DFT results

## double perovskite Cs<sub>2</sub>NaFeCl<sub>6</sub>
r²SCAN results
E<sub>f</sub>: -1.85 eV atom⁻¹

## orthorhombic MoPt (#51)
optB86b-vdW results
E<sub>f</sub>: -0.34 eV atom⁻¹

## monoclinic SrSeO<sub>4</sub> (#14)
PBE0 results
calculated minimum direct energy gap: 6.83 eV

## B2 HfRh
revTPSS results
cell volume per atom: 16.9 Å3/atom
experiment: volume = 16.80 Å³/atom (diffraction)

## cubic InP (#216), on the r2SCAN+rVV10 structure
CAM-B3LYP results
calculated minimum direct energy gap: 3.71 eV
experiment: band gap = 1.35 eV (300 K)

## zircon-type HoPO<sub>4</sub>
optB86b-vdW results
cell volume per atom: 11.9 Å3/atom
experiment: volume = 11.86 Å³/atom (diffraction)

## TiB (Pnma)
revTPSS results
E<sub>f</sub>: -0.92 eV atom⁻¹
experiment: formation enthalpy = -160.25 kJ/mol (298 K)

## tetragonal Sr<sub>2</sub>CuO<sub>2</sub>Cl<sub>2</sub> (#139)
r2SCAN, with HSE06's ε∞ results
static relative permittivity: 9.6
experiment: static permittivity = 8.3 (quoted experimental value)

## wurtzite MgTe (#186), on the r2SCAN+rVV10 structure
G₀W₀@HSE06 results
calculated minimum direct energy gap: 4.21 eV
experiment: band gap = 3.49 eV (β, wurtzite, direct)

## orthorhombic PbCl<sub>2</sub>
rev-vdW-DF2 results
cell volume per atom: 26.2 Å3/atom
experiment: volume = 25.91 Å³/atom (diffraction)

## monoclinic NaBa<sub>2</sub>Cu<sub>3</sub>S<sub>5</sub> (#12)
optB88-vdW results
cell volume per atom: 21.4 Å3/atom
experiment: volume = 21.12 Å³/atom (150 K, diffraction)

## orthorhombic Na<sub>3</sub>VB<sub>6</sub>O<sub>13</sub> (#19), on the r2SCAN structure
PBE0 results
remark: it relaxed far from the starting structure
calculated minimum direct energy gap: 5.95 eV

## FeSi-type OsSi (P213), on the r2SCAN structure
LAK results
calculated E<sub>g</sub>: 0.75 eV
experiment: band gap = 0.34 eV (cubic)

## t-Na<sub>3</sub>PS<sub>4</sub>
PBE0 results
highest Γ-point phonon frequency including LO-TO splitting: 581 cm^-1

## CsPbI2Br (Pnma)
HSE06+D3 results
lattice parameter a: 8.898 Å
unit-cell edge length b: 11.510 Å
cell parameter along the c axis: 8.435 Å

## wurtzite CdSe
r2SCAN+rVV10 results
stiffness matrix element C33: 83.1 GPa
stiffness matrix element C44: 12.1 GPa
stiffness matrix element C66: 13.3 GPa
experiment: C33 = 83.6 GPa (single crystal, 298 K), C44 = 13.2 GPa (at room temperature, on a single crystal), C66 = 14.4 GPa (wurtzite, single crystal)